DFT results

Compound  Symmetry  System  Method  Remark  Cell volume per atom [A^3/atom]  expt.
NbPt6Sn  P4/mmm  -  r2SCAN  -  16.0  -
B3 MgSe  -  -  PBEsol  -  26.1  -
hexagonal TiSn  No. 194  -  PBEsol  -  21.4  -
GeGa2Te4  R-3m  -  LDA  -  25.9  -
hexagonal TiPdGe  No. 189  -  PET-OMat-S (machine-learned potential)  -  15.9  volume 15.52 Å³/atom (293 K, diffraction)
tetragonal Hg₃WN₄  No. 121  -  PBEsol  -  15.7  -
Mg2Cd3O5  Imm2  -  LDA  -  14.0  -
tetragonal CaCl₂  No. 136  -  PBEsol  -  27.8  CaCl2 (Pnnm): volume 28.09 Å³/atom (diffraction)
trigonal CdS  No. 152  -  LDA  doubtful  19.2  CdS (F-43m): volume 24.81 Å³/atom (diffraction)
orthorhombic TaNbC  No. 69  -  r2SCAN+SOC  -  13.0  -
monoclinic BaSrLaNbO₆  No. 8  -  r2SCAN+D3(BJ)-ATM  -  15.6  -
cubic ordered Hf₀.₇₅Zr₀.₂₅O₂  No. 215  -  PBEsol  -  10.7  -
trigonal Sc₂H₂ClBr₃  No. 156  -  LDA  -  17.4  -
tetragonal YSF  No. 129  -  HSE06  -  19.3  YSF (P63/mmc): volume 19.75 Å³/atom (diffraction)
orthorhombic InGa₅PAs₅  No. 25  -  PBEsol  -  23.1  -
tetragonal YZrAs  No. 139  -  BEEF-vdW  -  22.2  -
rhombohedral ordered In₀.₅Al₀.₅P₀.₇₅As₀.₂₅  No. 160  +3% equibiaxial strain in (0001)  LDA  -  24.0  -
rhombohedral Bi  No. 166  uniaxial strain ∥ [11̄00]: +3%  PBEsol  doubtful: it relaxed to a cell whose proportions differ from the given one's by over 8%  34.3  unstrained Bi (R-3m): volume 34.99 Å³/atom (4 K, diffraction)
rhombohedral Ba₂AuCu₂  No. 166  -  PBEsol  -  31.8  -
monoclinic HfTi₂PtS₈  No. 12  -  PBEsol  -  19.4  -
orthorhombic Al₂CoRh₃Ni₂  No. 69  -  N12  -  12.3  -
CaF2-type PtAl₂  -  uniaxial strain ∥ [001]: -2.4%  PBEsol  -  17.0  unstrained PtAl2 (Fm-3m): volume 17.20 Å³/atom (diffraction)
orthorhombic Sc₂AlN₃  No. 71  uniaxial strain ∥ [010]: +3.6%  SevenNet-l3i5 (machine-learned potential)  -  10.8  -
orthorhombic PdNiAuIn  No. 47  -3% equibiaxial strain in (001)  rev-vdW-DF2  -  15.3  -
Ta3NbRh4In2  Amm2  +0.8% biaxial strain in the (010) plane  HSE06  -  17.0  -
Ta5Mo  P2/m  -  r2SCAN+D3(BJ)-ATM+SOC  -  17.4  -
trigonal SnPbS₄  No. 156  (1+1) SL  vdW-DF-C09  -  23.0  -
rhombohedral AgInTe₂  No. 160  -  r2SCAN  -  34.3  AgInTe2 (I-42d): volume 33.02 Å³/atom (diffraction)
Pd3Si2  R-3m  -2.4% biaxial strain in the (0001) plane  TM  -  13.6  -
cubic Sr₂LuBiO₆  No. 225  -  r2SCAN+D3(BJ)  -  14.8  -
cubic NiCu₂Zn  No. 225  -  optB88-vdW  -  11.9  NiCu2Zn (P4/mmm): volume 12.01 Å³/atom (diffraction)
Si2GeSn  P3m1  at 0.5 GPa  PBEsol  -  23.7  -